Simulation summary

compound	space group	case	theory	result	measured
Zr4C3N	#166	-	r2SCAN	shear modulus 181 GPa; Young's modulus 432 GPa	-
rock-salt LiBr	Fm-3m	-	r2SCAN+rVV10	volume 20 Å³/atom	volume = 20.81 Å³/atom (diffraction)
Pt7InSb2	I4/mmm	-	r2SCAN+rVV10	shear modulus 64 GPa; Young's modulus 173 GPa	-
V3MoO6 (vanadium molybdenum oxide)	#155	temperature: 300	Boltzmann equation in r2SCAN	mean width of the phonons, as a share of their frequency, at 300 K by the Boltzmann equation in r2SCAN 1.15 %; share of the lattice thermal conductivity that is tunnelling between modes at 300 K by the Boltzmann equation in r2SCAN 3.88 %	-
Cu2AlBS4	I-4	-	ensemble Monte Carlo (on r2SCAN's valleys corrected by HSE06)	mean velocity of electrons over their first 50 nm at 100 kV/cm 1.41 10⁷ cm/s; drift velocity of electrons at 100 kV/cm 1.27 10⁷ cm/s	-
Mg2SnGeN4	#31	-	HSE06	computed band gap 2.7 eV	-
Ca2TmSbO6	R-3	-	HSE06	density 5.93 g/cm³; energy above competing phases -17 meV/atom	-
SrYScTe4 (strontium yttrium scandium telluride)	#10	-	r2SCAN	lattice thermal conductivity along a at 300 K by the Boltzmann equation in r2SCAN 3.14 W/(m K); lattice thermal conductivity along b at 300 K by the Boltzmann equation in r2SCAN 3.31 W/(m K); lattice thermal conductivity along c at 300 K by the Boltzmann equation in r2SCAN 1.96 W/(m K); free path beyond which half of the heat is carried at 300 K by the Boltzmann equation in r2SCAN 21.1 nm; mean lattice thermal conductivity with one isotope of each element at 300 K by the Boltzmann equation in r2SCAN 2.76 W/(m K); share of the heat-carrying phonons' scattering that is by four-phonon collisions at 300 K by the Boltzmann equation in r2SCAN 6.4 %	-